LaNiZn₄ [P6̄m2] was studied in OFR2, where its formation energy per atom equals -0.35 eV/atom. Within HSE06, B₂Ni [Pmmn] is found to have a formation energy per atom of 0.08 eV/atom. Within PET-OMat-S (machine-learned potential), ordered Mg₀.₂₅Zn₀.₇₅S₀.₅Se₀.₅ [Fmm2] is found to have a volume per atom of 22.6 Å3/atom. ordered Mg₀.₅Cd₀.₂₅Hg₀.₂₅Te [Pm] was studied in HSE06, where its computed E_gap equals 1.50 eV. GaH₅Sr [P2₁] was studied in GGA-PBEsol (remark: without LO-TO splitting), where its maximum zone-center phonon frequency (no LO-TO splitting) equals 1925 cm-1. Cl₄F₂K₂Mn [I4/mmm] was studied in HSE06, where its total magnetic moment per atom equals 0.33 μ_B/atom. Within GGA-PBEsol, YO2 [P-1] is found to have a wavenumber of the lowest-lying optical phonon at the Brillouin zone centre (negative if imaginary) of 66.21 cm-1. Within HSE06, CuIn₅Y [P4/mmm] is found to have an electronic DOS in a window of about ±0.2 eV centered on the Fermi energy of 0.329 states/eV per atom. Y3PdZn2 [P-3m1] was studied in LDA, where its formation energy per atom equals -0.54 eV/atom. S₃SbTl [Cmc2₁] was studied in r2SCAN+D3(BJ), where its volume per atom equals 24.3 Å3/atom. Within r2SCAN+D3(BJ)-ATM, MgZn3W4O16 [P2] is found to have a computed E_gap of 3.41 eV. Within GFN1-xTB (tight binding), Bi₂Se₂SnTe₂ [R3m] (+1.6% biaxial strain in the (0001) plane) is found to have a volume per atom of 26.8 Å3/atom. GeSiO4 [C2221] was studied in r²SCAN, where its volume per atom equals 14.3 Å3/atom. Within LDA, Al₂AsInSb₂ [P3m1] is found to have a volume per atom of 28.2 Å3/atom. Within r²SCAN, ordered Sn₀.₂Ge₀.₈Se₀.₈Te₀.₂ [R3m] (+1.5% biaxial strain in the (0001) plane) is found to have an E_strain of 2.809 meV per atom and an average in-plane stress (tensile positive) of 1.181 GPa. Within GGA-PBEsol, CS₂Y₄ [Cmmm] (remark: without LO-TO splitting) is found to have a maximum zone-center phonon frequency (no LO-TO splitting) of 421 cm-1. ilmenite-type MgGeO3 [R-3] was studied in PET-OMAD-S (machine-learned potential), where its bulk modulus K equals 174 GPa. In experiments on it, the bulk modulus is 195 GPa (ilmenite). Within r²SCAN, Mo₅W [C2/m] is found to have an electronic DOS in a window of about ±0.2 eV centered on the Fermi energy of 0.533 states/eV per atom. Cd₂HgS₂Te [Imm2] was studied in LDA, where its arithmetic mean of the Voigt and Reuss shear moduli equals 16.52 GPa, its Young's modulus E in the Hill approximation equals 45.21 GPa, its ν_VRH equals 0.368, its aggregate compressional wave velocity V_P equals 3.554 km/s, its shear sound speed (polycrystalline) equals 1.624 km/s and its Θ_D (elastic) equals 181.1 K. Ag₂Mn [P4/nmm] was studied in optB88-vdW (remark: not the ground state), where its volume per atom equals 16.3 Å3/atom. BCaMg₂N₃ [P6₃/mmc] was studied in SevenNet-0 (machine-learned potential), where its formation energy per atom equals -0.89 eV/atom. NiGe [P4/nmm] (-1.5% biaxial strain in the (110) plane) was studied in GGA-PBEsol, where its volume per atom equals 12.5 Å3/atom. Experiment gives unstrained NiGe (Pnma) a volume of 13.40 Å³/atom (diffraction). CSi [P3m1] (+1.5% uniaxial strain along [11-20]) was studied in HSE06, where its a-axis length equals 3.078 Å, its c lattice constant equals 12.55 Å, its volumetric mass density equals 3.204 g/cm^3, its average nearest-neighbor distance equals 1.883 Å, its minimum first-shell coordination distance d_min of C equals 1.882 Å and its longest C–neighbour distance in the first coordination sphere equals 1.895 Å. In the lab, unstrained CSi (moissanite, P63mc) shows a density of 3.22 g/cm³ (synthetic). CdI2-type S₂Si [P3̄m1] (at 1.5 GPa) was studied in rev-vdW-DF2, where its volume per atom equals 17.5 Å3/atom. In experiments on S2Si (I-42d) at ambient pressure, the volume is 21.34 Å³/atom (diffraction).